Comparing methods with experiment: volume

### HoPt3 (Pm-3m)
| source | value | notes |
|---|---|---|
| lab | 16.71 Å³/atom | diffraction |
| lab | 16.78 Å³/atom | diffraction |
| DFT-r2SCAN | 16.93 Å³/atom | calculated |
| DFT (LDA) | 16.17 Å³/atom | calculated |
| DFT-HSE06 | 16.84 Å³/atom | calculated |
| DFT-PBE | 17.33 Å³/atom | calculated |
| DFT-PBEsol | 16.56 Å³/atom | calculated |

### Sm4Si2O7S3 (I41/amd)
| source | value | notes |
|---|---|---|
| lab | 15.25 Å³/atom | diffraction |
| DFT-r2SCAN | 15.29 Å³/atom | calculated |
| DFT-HSE06 | 15.25 Å³/atom | calculated |

### C8H8Cu3Na2O16 (P-1)
| source | value | notes |
|---|---|---|
| lab | 11.77 Å³/atom | 293 K, diffraction |
| r²SCAN+rVV10 | 11.1 Å³/atom | calculated |
| r²SCAN+U+rVV10 | 11.1 Å³/atom | calculated |

### NdGaGe2O7 (P21/c)
| source | value | notes |
|---|---|---|
| lab | 12.31 Å³/atom | diffraction |
| DFT-r2SCAN | 12.45 Å³/atom | calculated |
| r²SCAN+rVV10 | 12.33 Å³/atom | calculated |

### C8H16Ag2N8Pt (P-1)
| source | value | notes |
|---|---|---|
| lab | 10.75 Å³/atom | 90 K, diffraction |
| r²SCAN+rVV10 | 10.26 Å³/atom | calculated |

### Eu2PI (R-3m)
| source | value | notes |
|---|---|---|
| lab | 32.98 Å³/atom | diffraction |
| DFT-PBEsol | 29.26 Å³/atom | calculated |
| DFT-r2SCAN | 31.87 Å³/atom | calculated |
| DFT-PBE | 31.64 Å³/atom | calculated |
| SevenNet-l3i5 (machine-learned potential) | 32.47 Å³/atom | calculated |
| r²SCAN+rVV10 | 31 Å³/atom | calculated |

### U3O8(OH)2 (P-1)
| source | value | notes |
|---|---|---|
| lab | 14.16 Å³/atom | diffraction |
| DFT-r2SCAN | 14.44 Å³/atom | calculated |
| the RPA on the volume (on r²SCAN's orbitals) | 14.21 Å³/atom | calculated |

### schneiderhöhnite (Fe4As5O13)
| source | value | notes |
|---|---|---|
| lab | 13.43 Å³/atom | diffraction |
| r²SCAN+U | 13.71 Å³/atom | calculated |